First-principles data

At the GGA-PBE level, Sc4YN5 (space group C2/m) shows a G_VRH of 141.8 GPa, a VRH-averaged elastic modulus E of 339.1 GPa, a ν_VRH of 0.196, a vL (polycrystal) of 8.999 km s⁻¹, a vt (polycrystal) of 5.536 km s⁻¹ and a Debye temperature (elastic) of 791.0 K. According to PBE+U, FeBi6Ti4O18 (space group Fmm2) has a magnetization M of 0.1 μB/atom. According to GGA-PBE, γ-CuBr (space group F-43m) has a computed minimum direct band gap of 0.553 eV. Experiment gives it an optical gap of 2.97 eV (the lowest exciton, extrapolated to 0 K). At the PBE+D3(BJ) level, MgCu2 (space group I4/mmm) shows a density of states within about 0.2 eV of the Fermi energy of 0.301 states/eV per atom and a Fermi-surface average of vF of 10.73 10⁵ m/s.